{"compound": "SnGeSi2O8", "space_group": "P2/m", "system": "-2.4% biaxial strain in the (001) plane", "method": "PBE", "energy relative to the unstrained cell [meV/atom]": 13.73, "mean in-plane stress, positive in tension [GPa]": -9.539}
{"compound": "zirconium tungsten carbide (ZrWC)", "space_group": "P4_2/mcm", "method": "LDA", "remark": "doubtful: it includes the strain energy of another functional's geometry", "energy relative to the Ima2 order [meV/atom]": 19.03}
{"compound": "27R-silicon carbide", "space_group": "R3m", "system": "+1.5% uniaxial strain along [1-100], other dimensions held", "method": "PBE", "energy relative to the unstrained cell [meV/atom]": 3.464, "uniaxial stress, positive in tension [GPa]": 7.075}
{"compound": "Li3As (lithium arsenide)", "space_group": "P6_3/mmc", "method": "PBE", "density [g/cm³]": 2.468, "mean distance to the nearest neighbour [Å]": 2.551, "lattice constant a [Å]": 4.368, "lattice constant c [Å]": 7.797, "mean distance from the As site to its 11 nearest neighbours [Å]": 2.707, "measured": "density = 2.42 g/cm³ (Na3As type), a = 4.396, c = 7.826 Å (hexagonal)"}
{"compound": "intermetallic MgCu2", "space_group": "I4/mmm", "method": "PBE+D3", "density of states within about 0.2 eV of the Fermi level [states/eV per atom]": 0.332, "mean Fermi velocity [10⁵ m/s]": 9.991}
{"compound": "LaSO", "space_group": "Cmce", "system": "-0.75% uniaxial strain along [100]", "method": "MACE-MPA-0 (machine-learned potential)", "remark": "without LO-TO splitting", "highest zone-center phonon frequency [cm⁻¹]": 469, "measured": "unstrained LaSO (Cmce): highest zone-centre phonon = 498 cm⁻¹ (powder, Raman)"}
{"compound": "CoSb6S2", "space_group": "P-62m", "method": "AM05", "remark": "doubtful: it includes the strain energy of another functional's geometry", "formation energy [eV per atom]": 0.2}
{"compound": "iridium nickel silicide (IrNi3Si4)", "space_group": "Pmc2_1", "method": "GFN1-xTB (tight binding)", "remark": "doubtful: it relaxed to a cell whose proportions differ from the given one's by over 8%", "volume [Å³ per atom]": 14}
{"compound": "HfZr3O8", "space_group": "R-3m", "method": "MACE-MPA-0 (machine-learned potential)", "shear modulus (Hill average) [GPa]": 86.88, "Young's modulus (Hill average) [GPa]": 232.0, "elastic constant C11 [GPa]": 347.7, "elastic constant C12 [GPa]": 148.5, "elastic constant C13 [GPa]": 206.6, "elastic constant C33 [GPa]": 292.6}
{"compound": "PtCu3Al8", "space_group": "C222", "system": "-0.75% biaxial strain in the (001) plane", "method": "PBEsol", "computed band gap [eV]": 0.0}
{"compound": "ordered Mo0.5W0.5Se2", "space_group": "P-6m2", "method": "PBE+D3(BJ)", "formation energy [eV per atom]": -0.6}
{"compound": "Ta2Nb2As4SbP3", "space_group": "Cm", "method": "SevenNet-l3i5 (machine-learned potential)", "volume [Å³ per atom]": 18}
{"compound": "magnesium manganese telluride (MgMnTe2)", "space_group": "P3m1", "method": "LDA", "remark": "not the ground state", "net magnetic moment [μB per atom]": 1.2}
{"compound": "Co4HfZrSi4", "space_group": "Cmmm", "system": "+4.5% shear strain between [001] and [100]", "method": "PBEsol", "mean distance to the nearest neighbour [Å]": 2.333, "shortest distance from Hf to its first shell of neighbours [Å]": 2.861, "longest distance from Hf to its first shell of neighbours [Å]": 3.071}
{"compound": "niobium vanadium silicide (NbVSi2)", "space_group": "Cmmm", "method": "PET-OMat-S (machine-learned potential)", "volume [Å³ per atom]": 15}
{"compound": "Ga3Al4P2As5", "space_group": "Cm", "system": "-3% biaxial strain in the (010) plane, other dimensions held", "method": "PBEsol", "mean electron effective mass [electron masses]": 0.32}